Simulation summary

Crystal & Symmetry & Case & measured & Theory & Result \\
\hline
cubic lead(II) titanate & - & - & PbTiO3 (P4mm): volume 12.63 Å³/atom (diffraction) & optB88-vdW & volume 12.6 Å³ per atom \\
AlGaIn2Sb4 & R3m, #160 & biaxial ε_∥ = +1%, (0001) plane & - & PET-OMat-S (machine-learned potential) & energy relative to the unstrained cell 1.780 meV/atom; mean in-plane stress, positive in tension 0.846 GPa \\
TaTiSi4 & C2/m, #12 & biaxial ε_∥ = +1%, (001) plane & - & MACE-MPA-0 (machine-learned potential) & energy relative to the unstrained cell 2.308 meV/atom; mean in-plane stress, positive in tension 2.521 GPa \\
copper monobromide & - & sheet & - & PBEsol & computed smallest direct gap 1.646 eV \\
Ti3HfN4 & C2/m, #12 & - & - & LDA (VWN) & density of states within about 0.2 eV of the Fermi level 0.415 states/eV per atom \\
carborundum & P-6m2, #187 & - & - & r²SCAN & density of states within about 0.2 eV of the Fermi level 0.264 states/eV per atom; mean Fermi velocity 11.37 10⁵ m/s \\
LiCuS & P63/mmc & +3% biaxial strain in the (0001) plane & LiCuS (phase not stated): optical gap 2.5 eV (forbidden direct transition assumed, sputtered film, optical transmission and reflection) & HSE06 & computed band gap 1.57 eV \\
Ga3B2NP4 & R3m, #160 & shear strain of +2.25% between the [0001] and [11-20] directions & - & r²SCAN & mean distance to the nearest neighbour 1.999 Å; shortest distance from Ga to its first shell of neighbours 2.085 Å; longest distance from Ga to its first shell of neighbours 2.326 Å \\